{"compound": "intermetallic LiAg3", "space_group": "Pm-3m", "method": "DFT-r2SCAN", "volume [Å³/atom]": 16.5}
{"compound": "MgGaO(BO3)", "space_group": "Pnma", "method": "r2SCAN+rVV10", "volume [Å³/atom]": 9.3}
{"compound": "CoTi7V16O32 (cobalt titanium vanadium oxide)", "space_group": "I-42m", "method": "r2SCAN+U", "volume [Å³/atom]": 11.0}
{"compound": "intermetallic ScCoAl5", "space_group": "P4/mmm", "method": "DFT-r2SCAN", "volume [Å³/atom]": 15.9}
{"compound": "In10Si2O19", "space_group": "Cmc2_1", "method": "DFT-HSE06", "volume [Å³/atom]": 15.1}
{"compound": "Ca4TiSn3Si4O20", "space_group": "P-1", "method": "r2SCAN+rVV10", "volume [Å³/atom]": 11.9}
{"compound": "double perovskite Sr2InTaO6", "method": "DFT-HSE06", "volume [Å³/atom]": 13.4, "experimental value": "volume 13.35 Å³/atom (diffraction)"}
{"compound": "intermetallic FeRh36Sn23", "space_group": "R3", "method": "DFT-r2SCAN", "volume [Å³/atom]": 17.7}
{"compound": "Mg15Hf48GeN16", "space_group": "Fmm2", "method": "DFT-r2SCAN", "volume [Å³/atom]": 17.6}
{"compound": "CuGeAsS", "space_group": "Pmm2", "method": "DFT-r2SCAN", "volume [Å³/atom]": 20.3}
{"compound": "Mo8Ru56O (molybdenum ruthenium oxide)", "space_group": "P3m1", "system": "treated as non-magnetic", "method": "DFT-r2SCAN", "volume [Å³/atom]": 13.7}
{"compound": "Ag8H (silver hydride)", "space_group": "Fm-3m", "system": "treated as non-magnetic", "method": "DFT-r2SCAN", "volume [Å³/atom]": 15.7}
{"compound": "La6WO12 (lanthanum tungsten oxide)", "space_group": "R-3", "method": "DFT-r2SCAN", "volume [Å³/atom]": 16.0}
{"compound": "intermetallic Co2RuSn3", "space_group": "Pmma", "method": "DFT-r2SCAN", "volume [Å³/atom]": 18.0}
{"compound": "intermetallic LaNi3In6", "space_group": "Pmmn", "method": "DFT-r2SCAN", "volume [Å³/atom]": 20.1, "experimental value": "volume 20.12 Å³/atom (diffraction)"}
{"compound": "Ca3Al2P4 (calcium aluminum phosphide)", "space_group": "C2/c", "method": "DFT-HSE06", "volume [Å³/atom]": 22.3}
{"compound": "SrSnN2", "space_group": "Pna21", "method": "DFT-HSE06", "volume [Å³/atom]": 17.9}
{"compound": "Sc3Ge6N11", "space_group": "P4bm", "method": "r2SCAN+rVV10", "volume [Å³/atom]": 12.6}
{"compound": "CsZnInSe3 (cesium zinc indium selenide)", "space_group": "Cmcm", "method": "r2SCAN+rVV10", "volume [Å³/atom]": 28.6}
{"compound": "BaYCuSe3 (barium yttrium copper selenide)", "space_group": "Cmcm", "method": "r2SCAN+rVV10", "volume [Å³/atom]": 25.5}
{"compound": "Ba5Ti2N6 (barium titanium nitride)", "space_group": "P-1", "method": "DFT-HSE06", "volume [Å³/atom]": 20.0}
{"compound": "Ra2CaOsO6 (radium calcium osmium oxide)", "space_group": "Fm-3m", "method": "DFT-r2SCAN", "volume [Å³/atom]": 15.1}
{"compound": "intermetallic Th2Co2In", "space_group": "P4/mbm", "method": "r2SCAN+rVV10", "volume [Å³/atom]": 20.5}
{"compound": "PdBe3Cd4Sn8P16", "space_group": "I-4", "method": "DFT-r2SCAN", "volume [Å³/atom]": 22.9}
{"compound": "BaCa3Zr4O12", "space_group": "P4/mmm", "method": "DFT-r2SCAN", "volume [Å³/atom]": 14.1}
{"compound": "Ca2Fe2O5 (calcium iron oxide)", "space_group": "Ima2", "method": "DFT-HSE06", "volume [Å³/atom]": 12.4, "experimental value": "Ca2Fe2O5 (Pnma): volume 12.46 Å³/atom (diffraction)"}
{"compound": "AgF2 (silver fluoride)", "space_group": "Pbcn", "method": "r2SCAN+rVV10", "volume [Å³/atom]": 12.9, "experimental value": "AgF2 (Pbca): volume 13.80 Å³/atom (diffraction)"}
{"compound": "NaLaScSbO6", "space_group": "Pc", "method": "DFT-HSE06", "volume [Å³/atom]": 12.5}
{"compound": "Rb24Pb7SnF48 (rubidium lead tin fluoride)", "space_group": "P1", "system": "treated as non-magnetic", "method": "DFT-r2SCAN", "volume [Å³/atom]": 20.4}
{"compound": "intermetallic Fe2Al5", "space_group": "C2/m", "method": "DFT-r2SCAN", "volume [Å³/atom]": 14.3}
{"compound": "Sc30Sb6NTe30", "space_group": "P1", "system": "treated as non-magnetic", "method": "r2SCAN+rVV10", "volume [Å³/atom]": 26.8}
{"compound": "Cu2ZnGeTeSe3", "space_group": "Cm", "method": "r2SCAN+rVV10", "volume [Å³/atom]": 22.7}